Calculated properties

- Sr2ZnN2 (space group I4/mmm, No. 139), (001) biaxial strain, ε∥ = +2.25%, ε⊥ = 0: DFT (PBEsol) strain energy 8.554 meV/atom, mean in-plane normal stress in the tension-positive convention 3.165 GPa
- L12 Ni3Ge (space group Pm-3m), at 8 GPa: DFT (r2SCAN) ⟨vF⟩ 1.737 10⁵ m/s, polarization-averaged intraband plasma energy 1.966 eV, ρ0λ averaged over transport directions 23.13 10⁻¹⁶ Ω m²
- zinc-blende ZnSe (space group F-43m, No. 216), (001) biaxial strain, ε∥ = +2.25%, ε⊥ = 0: mBJ harmonic mean of the directional hole effective masses 0.399 m_e [measured: unstrained ZnSe (zincblende, F-43m): hole mass 0.6 m_e (300 K)]
- In2AlPAs2 (space group I-4m2, No. 119): DFT (PBE) atomic volume 26.5 Å^3/atom
- zinc-blende ZnS, +1.5% (001) biaxial strain: GW (G0W0 from PBE) calculated direct band gap 3.251 eV [measured: unstrained ZnS (zinc blende, F-43m): band gap 3.68 eV (direct, bulk)]
- CrB-type LaGa (space group Cmcm, No. 63): DFT (PBEsol) enthalpy of formation -0.59 eV per atom
- A15 Mo3Al (space group Pm-3n, No. 223): DFT (PBEsol) lattice parameter a 4.920 Å, crystallographic density Dx 8.777 g/cc, mean nearest-neighbour distance 2.533 Å [measured: a = 4.95 Å (A15), density 8.2 g/cm³]
- NiAs-type SnCu, -1% [0001] uniaxial strain: SevenNet-0 (machine-learned potential) atomic volume 19.3 Å^3/atom [measured: unstrained SnCu (P63/mmc): volume 19.33 Å³/atom (diffraction)]